According to PBE, orthorhombic Zr2TaNb2N5 (space group Imm2) has an energy of formation of -1.28 eV per atom.
At the PBEsol level, rhombohedral ScInGa2O6 (space group R3) (+1.5% equibiaxial strain in (0001)) (remark: doubtful) shows a hole mass (harmonic mean over directions) of 2.301 m_e.
According to PW91, Na2MgPb (space group P63/mmc) (remark: doubtful: it includes the strain energy of another functional's geometry) has an energy of formation of -0.17 eV per atom.
According to PBEsol, rhombohedral Ti3VC2N2 (space group R3m) (-3% equibiaxial strain in (0001)) has a volume of 9.0 Å³ per atom.
According to PBE0@PBE, α-Si3N4 (space group P31c) (-1.6% equibiaxial strain in (0001)) has a calculated smallest direct gap of 7.215 eV. When unstrained Si3N4 (P31c) is measured, the optical gap is 5.6 eV (powder, diffuse reflectance edge).
At the PBE level, monoclinic Zn4SnS6 (space group Cc) shows a volume of 22.6 Å³ per atom.
At the vdW-DF-cx level, trigonal WTiS2Se2 (space group P3m1) shows a calculated band gap of 0.00 eV.
According to rev-vdW-DF2, monoclinic WMoO6 (space group Pm) has a density of 6.126 g/cm³ and a mean distance to the nearest neighbour of 1.788 Å.